At the MACE-MPA-0 (machine-learned potential) level, Sn2Ag2Mg2Sr (R-3m, no. 166) shows a V/N of 25 A^3/atom. According to r2SCAN+D3(BJ), the V(Te)⁰ defect (site 3 of 5) in TaHf4Se5Te5 (P3m1, no. 156) (45 atoms per supercell) (remark: doubtful: the cells may differ in a second way, such as a distortion that only some of them made, so their differences needn't come from the stated change) has a maximum displacement of a host atom from its unrelaxed position of 0.530 Å. According to r2SCAN+D3(BJ), InLiI4O12 (P-1, no. 2) has a calculated energy gap of 3.8 eV. Experimentally, it has a band gap of 4.27 eV (optical diffuse reflectance). At the PBEsol level, the Co(Zn) defect in zinc telluride (P6422, no. 181) (1/12 substitution) shows a ΔE_sub of 1.6 eV.